DFT results

At the r2SCAN+U level, monoclinic potassium chromium trifluoride shows a calculated minimum direct energy gap of 2.10 eV.
At the r2SCAN+U level, VP2O7 in No. 4 shows an average volume per atom of 11.2 Å^3/atom. In the lab, it shows a volume of 12.38 Å³/atom (diffraction).
At the r²SCAN level, the barium tantalum oxide BaTaO3 in No. 221 shows a D_calc of 8.88 g/cm³, a decomposition energy (negative if stable) of 40 meV/atom, an E_coh per atom of 6.85 eV/atom and a DOS at E_F of 0.23 per eV per atom.
At the r²SCAN level, sodium hexafluorohafnate in No. 189 shows a modulus of rigidity of 34.1 GPa and an E of 88 GPa.
According to GGA-PBE, tin monoselenide in No. 129 has a total magnetic moment per atom of 0.00 μB/atom.
At the HSE level, Cs2LiAuI6 in I4/mmm shows a calculated electronic band gap of 1.23 eV.
At the PBE0 level, RbSiF5 in No. 46 shows a calculated electronic band gap of 10.19 eV.
According to r²SCAN, Li3AsSe4 in No. 215 has a D_calc of 3.57 g/cm³, a decomposition energy (negative if stable) of 71 meV/atom and an E_coh per atom of 3.00 eV/atom.
At the r²SCAN level, RhGeO4 in No. 109 shows an average volume per atom of 9.9 Å^3/atom.
At the r²SCAN level, half-Heusler BiPtGd shows a negative of the reaction energy for O2 uptake of 8.74 eV per molecule and an O2 uptake by weight in the first reaction step of 3.6 %.
According to GGA-PBEsol, the sodium rhodium silicide NaRh2Si2 in No. 139 has a heat of formation of -0.67 eV/atom.
According to GGA-PBE, CePt3Al2 intermetallic in No. 191 has a modulus of rigidity of 77.4 GPa and an E of 197 GPa.
According to r2SCAN+rVV10, Mn2SeS in Pmc21 has a D_calc of 4.03 g/cm³, a decomposition energy (negative if stable) of 18 meV/atom and an E_coh per atom of 4.17 eV/atom.
According to r²SCAN, the manganese cobalt boride MnCoB in No. 127 has an average volume per atom of 9.4 Å^3/atom.
According to r2SCAN+rVV10, SnGeS2 in Cm has a D_calc of 4.61 g/cm³, a decomposition energy (negative if stable) of 32 meV/atom and an E_coh per atom of 3.80 eV/atom.
According to HSE, the lithium magnesium silver carbide LiMgAgC4 in No. 13 has a calculated electronic band gap of 3.44 eV.
At the r2SCAN+D4 level, SiH2F2 in No. 42 shows a total magnetic moment per atom of 0.00 μB/atom.
According to r2SCAN+U, iron(II) oxide in No. 14 has a calculated electronic band gap of 1.26 eV.
According to r2SCAN+rVV10, L21 GaTaNi2 has a heat of formation of -0.38 eV/atom.
According to GGA-PBE, GdBS3 in No. 33 has a maximum on-site magnetic moment of 6.90 Bohr magnetons, a magnetisation μ_0M of 0.00 T and a ferromagnetic stabilization energy relative to the lowest competing magnetic order of -1 meV per magnetic atom.
According to r2SCAN+U, the manganese chromium fluoride MnCrF4 in No. 2 (remark: the magnetic order is undecided) has a total magnetic moment per atom of 0.67 μB/atom.
According to r²SCAN, the iron osmium oxide FeOs2O6 in No. 136 has a heat of formation of -1.27 eV/atom.
According to r²SCAN, Ra2SbSe in No. 12 has a total magnetic moment per atom of 0.00 μB/atom.
At the r²SCAN level, the magnesium aluminum boride MgAlB2 in No. 160 shows a heat of formation of -0.09 eV/atom.
At the r²SCAN level, the zirconium manganese germanide Zr5MnGe3 in No. 189 shows an average volume per atom of 19.0 Å^3/atom.
According to r²SCAN, Li3TiAg4 intermetallic in No. 129 has a heat of formation of -0.07 eV/atom.
According to r²SCAN, the iridium platinum boride IrPt2B2 in No. 194 has a heat of formation of -0.21 eV/atom.
According to r²SCAN, KMgBe3F9 in R3 has an electronic contribution to the dielectric constant from r2SCAN of 1.70.
According to r2SCAN+rVV10, the lithium scandium telluride LiScTe2 in No. 164 has a heat of formation of -1.39 eV/atom.
At the r²SCAN level, rubidium chromate in No. 12 shows a heat of formation of -2.13 eV/atom. Experimentally, Rb2CrO4 (Pnma) has a formation enthalpy of -338 kcal/mol (298 K).
According to r²SCAN, Mn2SiO6 in No. 136 has a total magnetic moment per atom of 0.00 μB/atom.
At the r²SCAN level, Lu3CsAs2Se2 in No. 166 shows a heat of formation of -1.81 eV/atom.